First-principles data

When PtIrGeSi [Pm] (+0.5% biaxial strain in the (010) plane) is calculated with PBE, the atomic volume is 15.7 A^3/atom.
When GaAlSb2 [P3m1] is calculated with PBE+D3(BJ), the calculated band gap is 0.27 eV.
When CdMnSSe [Cm] is calculated with optB88-vdW, the reciprocal of the direction-averaged inverse hole effective mass is 0.306 mₑ and the largest atomic spin magnetic moment is 4.505 μB.
When Sn2GeSiO8 [P2/m] (+1.5% biaxial strain in the (001) plane) is calculated with PBEsol, the longest O–X distance (X = first-shell neighbor) is 2.284 Å and the out-of-plane strain ε⊥ for the (001) orientation is -1.717 %.
When ZnMgTe2 [P-4m2] is calculated with GW (G0W0@PBE), the calculated Eg (direct) is 2.341 eV.
When hcp thulium (-3% biaxial strain in the (0001) plane) is calculated with LDA, the out-of-plane strain ε⊥ for the (0001) orientation is 0.508 %.
When Al2YbYO6 [P-3m1] is calculated with SevenNet-0 (machine-learned potential), the atomic volume is 12.1 A^3/atom.
We ran PBE on zirconium nitride [P6_3/mmc] and found that its atomic volume is 12.0 A^3/atom. As measured, ZrN (Fm-3m) has a volume of 11.99 Å³/atom (diffraction).
We ran MACE-MPA-0 (machine-learned potential) on Os2RbC6 [Fd-3m] (remark: without LO-TO splitting) and found that its top zone-centre optical mode is 967 cm^-1.
When Cd2PI [R3m] (-1.5% biaxial strain in the (0001) plane) is calculated with PBE+D3(BJ), the lowest optical-branch frequency at the BZ center (negative for an imaginary mode) is 38.51 cm^-1.
When SnHgPt6 [R-3m] is calculated with PBEsol, the atomic volume is 16.3 A^3/atom.
When AgInAu2Sn [P3m1] (at 6 GPa) is calculated with revPBE+SOC, the calculated band gap is 0.00 eV.
We ran PBE on K2Sb2ZrS6 [P-3] (remark: doubtful: it includes the strain energy of another functional's geometry) and found that its heat of formation is -0.97 eV atom⁻¹.
When Ni3CoTi2Si6 [Amm2] (+2% uniaxial strain along [001]) is calculated with PBE, the density of states N(E) averaged over approximately EF ± 0.4 eV is 0.319 states/eV per atom.
We ran SevenNet-l3i5 (machine-learned potential) on Al4Ni3 [C2/m] (-0.5% uniaxial strain along [010]) and found that its atomic volume is 14.1 A^3/atom.
When NiCo2Fe2 [R3m] (-3% biaxial strain in the (0001) plane) is calculated with PBE, the out-of-plane strain ε⊥ for the (0001) orientation is 1.606 %.